First-principles data

When the (010) AlGaLi2O4 surface (space group C2/m, #12) (5.7 Å thin film) is calculated with PBE+D3, the electron affinity is 3.02 eV.
When a Cd_In center in InSi2TaO8 (space group I-4m2, #119) (sublattice concentration 1/4) is calculated with PBEsol (remark: doubtful), the M_tot per cell is 0.000 μ_B and the maximum site-projected spin moment is 0.000 μ_B.
As measured, BiNa3 (hexagonal, P63/mmc) has a formation enthalpy of -45.5 kcal/mol, or -0.493 eV/atom (298 K). When BiNa3 (space group Fm-3m, #225) is calculated with PBE (remark: doubtful: it includes the strain energy of another functional's geometry), the formation enthalpy is -0.35 eV per atom.
We ran PBE+D3 on an isolated sheet of GaInSe2 (space group R3m, #160) (1-layer) (remark: doubtful) and found that its VBM depth below vacuum is 5.84 eV.
We ran AM05 on Nb4TaVC2N4 (space group Cm) and found that its density of states N(E) averaged over approximately EF ± 0.4 eV is 0.479 states/eV per atom.
We ran vdW-DF2 on the (11-20) ZnGeN2 surface (space group R3m, #160) (6.4 Å thin film) (remark: doubtful: it includes the strain energy of another functional's geometry) and found that its surface formation energy is 1.18 J/m^2.
When a (11-20) thin film of GaAlSbBi (with a thickness of about 9 Å, orientation given in the ordered crystal's own axes) is calculated with PBE+D3(BJ), the computed minimum direct energy gap is 0.750 eV.
Experimentally, LaNiBN (P4/nmm) has a volume of 13.29 Å³/atom (diffraction). We ran PET-OMat-S (machine-learned potential) on LaNiBN (space group P4/nmm) and found that its cell volume per atom is 13.1 Å^3/atom.
When TiSiC2 (space group P3m1, #156) is calculated with RPBE (remark: doubtful: it includes the strain energy of another functional's geometry), the formation enthalpy is -0.12 eV per atom.
When the (001) CdCl2 surface (space group Pnnm, #58) (3.9 Å thin film) is calculated with r2SCAN, the electron affinity is 4.20 eV.
When AlBP2 (space group C2/m, #12) is calculated with PBEsol, the lattice constant a is 11.87 angstrom, the lattice constant b is 3.420 angstrom, the unit-cell edge length c is 6.207 angstrom, the crystal density is 2.662 g/cm³, the average nearest-neighbor distance ⟨dNN⟩ is 2.008 angstrom and the cell angle beta (conventional cell) is 99.02 °.
When the (10-10) VWN2 surface (space group P-3m1, #164) (9.7 Å thin film) is calculated with PBE, the density of states N(E) averaged over approximately EF ± 0.2 eV is 0.494 states/eV per atom.
We ran PBEsol on InAl3Co2Mn2 (space group Fmmm, #69) (remark: doubtful: it includes the strain energy of another functional's geometry) and found that its ΔH_mix relative to MnCoAl2 (P4/mmm) and MnCoIn2 (P4/mmm) is 73.09 meV per atom.
We ran PBE on the (100) TiNiSi-type CoMnSi surface (5.7 Å thin film) and found that its net spin moment is 1.36 μB/atom.
We ran PET-MAD-S 1.6 (machine-learned potential) on Al4InAs3Sb2 (space group Cm) and found that its formation enthalpy is -0.41 eV per atom.
We ran r2SCAN+rVV10 on a V_Ti^{×} center (next to 2 C and 4 N) in Ti5CN4 (space group C2/m, #12) (30-atom host supercell) and found that its density of states N(E) averaged over approximately EF ± 0.4 eV is 0.289 states/eV per atom.
When a Zn_Ga center in Al2GaP3 (space group P3m1, #156) (sublattice concentration 1/4) is calculated with LDA, the lattice constant a is 3.820 angstrom, the unit-cell edge length c is 9.422 angstrom, the average distance from the dopant site to its 4 nearest neighbors is 2.327 angstrom and the volumetric strain based on volume per atom is -0.323 %.
We ran PBE on the (010) ZnHgCdTe3 surface (space group Imm2, #44) (6.9 Å thin film) and found that its VBM depth below vacuum is 5.10 eV.
When a Cl_Se center (site 1 of 6) in WNbSSe3 (space group Pm, #6) (8.33% Cl-doped) is calculated with PBE+D3(BJ) (remark: doubtful), the density of states N(E) averaged over approximately EF ± 0.4 eV is 0.382 states/eV per atom.
When an Al_Sn center in chalcopyrite SnBeAs2 (sublattice concentration 1/8) is calculated with r2SCAN, the lattice constant a is 5.576 angstrom, the unit-cell edge length c is 11.27 angstrom, the average distance from the dopant site to its 4 nearest neighbors is 2.472 angstrom and the volumetric strain based on volume per atom is -1.549 %.
We ran LDA on AlInPSb (space group Pm, #6) and found that its bulk modulus K is 63 GPa.
When a (100) thin film of Ni3Pd2 (~7 Å thick ({211} of the parent cubic lattice), outermost Pd replaced by Au) is calculated with PW91, the work function is 5.05 eV.
We ran PBEsol on a V_Zr^{×} center in ZrO2 (space group Pnma, #62) (24-atom host supercell) and found that its M_tot per cell is 4 μ_B.
Measurements on In2O3 (Ia-3) find an ionisation energy of 8.15 eV. We ran PBE0@PBE on the (0001) corundum-type In2O3 surface (7.4 Å thin film) and found that its VBM depth below vacuum is 8.15 eV.